trigonal TaWSe2Te2 in P3m1, #156
functional: r2SCAN
calculated E_gap: 0.00 eV

rhombohedral Cs2InBiI6 in R-3, #148
functional: r2SCAN
calculated E_gap: 0.86 eV

cubic YB6 in Pm-3m, #221
functional: r2SCAN
calculated E_gap: 0.00 eV

hexagonal ZrOsGa in P-62m, #189
functional: HISS
calculated E_gap: 0.00 eV

GeSb2Se4 in R-3m, -2.25% uniaxial strain along [0001]
functional: HSE06
calculated E_gap: 0.27 eV

InAl2PAs2 in Imm2, at 4 GPa
functional: HSE06
calculated E_gap: 2.14 eV

α-Si3N4 in P31c, #159, +2.25% shear strain between [0001] and [11-20]
functional: GW (G0W0 from r2SCAN)
calculated E_gap: 6.51 eV
experiment: unstrained Si3N4 (P31c): optical gap = 5.6 eV (powder, diffuse reflectance edge)

delafossite AgInO2 in R-3m, #166, +1% uniaxial strain along [11-20]
functional: r2SCAN
calculated E_gap: 0.68 eV
experiment: unstrained AgInO2 (α, delafossite, R-3m): band gap = 1.92 eV

NaNdSe2 in R-3m
functional: HSE12
calculated E_gap: 2.76 eV

monoclinic La3NOSeS in Cm, #8
functional: DD-RSH-CAM
calculated E_gap: 3.20 eV

cubic TiV2Ru in F-43m, #216
functional: vdW-DF-cx
calculated E_gap: 0.00 eV

triclinic InGaTeS5 in P1, #1
functional: DD-RSH-CAM+SOC
calculated E_gap: 2.86 eV

cubic KBaP in F-43m, #216
functional: HSE06
calculated E_gap: 1.78 eV

rhombohedral SrNiF6 in R-3, #148
functional: HLE17
calculated E_gap: 2.05 eV

hexagonal ScZrSnC in P63mc, #186
functional: PBEsol
calculated E_gap: 0.00 eV

tetragonal FeTl3 in P42/mnm, #136
functional: PBEsol+SOC
calculated E_gap: 0.00 eV

triclinic CaInGaTe2S2 in P1, #1
functional: HSE06
calculated E_gap: 2.82 eV

trigonal Au2ZnGa2 in P-3m1, #164
functional: HSE12s
calculated E_gap: 0.00 eV

trigonal ZrSn2S5Se in P3m1, #156, +0.8% biaxial strain in the (0001) plane
functional: sX-LDA
calculated E_gap: 1.26 eV

rhombohedral Sb2S2Se in R-3m, #166, -2.25% biaxial strain in the (0001) plane, other dimensions held
functional: LDA (VWN)
calculated E_gap: 0.49 eV
experiment: Sb2S2Se (alloy, Pnma): band gap = 1.42 eV (film, optical transmission)

tetragonal HfZrSn2Te8 in I-4m2, #119
functional: rev-vdW-DF2
calculated E_gap: 0.00 eV

Sr3CaS4 in Cmmm
functional: HSE06
calculated E_gap: 3.43 eV

full-Heusler NbFe2Al in Fm-3m
functional: HSE06
calculated E_gap: 1.17 eV

ZnSe, -0.5% uniaxial strain along [110]
functional: MGGAC
calculated E_gap: 2.70 eV
experiment: unstrained ZnSe (F-43m): band gap = 2.69 eV (direct)

hexagonal HfNbAsP in P63mc, #186, on the lattice of HfZrAsP
functional: HSE06
calculated E_gap: 0.00 eV

HfIn2Al in I-4m2
functional: OFR2
calculated E_gap: 0.00 eV

orthorhombic Al5N4As in Imm2, #44
functional: HSE06
calculated E_gap: 0.00 eV

ferroelectric orthorhombic ZrO2, -0.5% biaxial strain in the (010) plane
functional: DSH
calculated E_gap: 6.48 eV
experiment: unstrained ZrO2 (phase not stated): band gap = 5.8 eV (indirect)

triclinic Al4TeSeS2Br4 in P1, #1
functional: LDA
calculated E_gap: 2.81 eV

hexagonal N in P63/mmc, #194, +4.5% uniaxial strain along [11-20]
functional: HSE06+D3
calculated E_gap: 9.19 eV
experiment: N2 (Pa-3): optical gap = 8.5 eV (film, 6 K, VUV absorption)

orthorhombic Ba2Au3Pb in Pmm2, #25
functional: HSE06
calculated E_gap: 0.00 eV

monoclinic SrTiF5 in C2/c, #15
functional: r2SCAN
calculated E_gap: 0.93 eV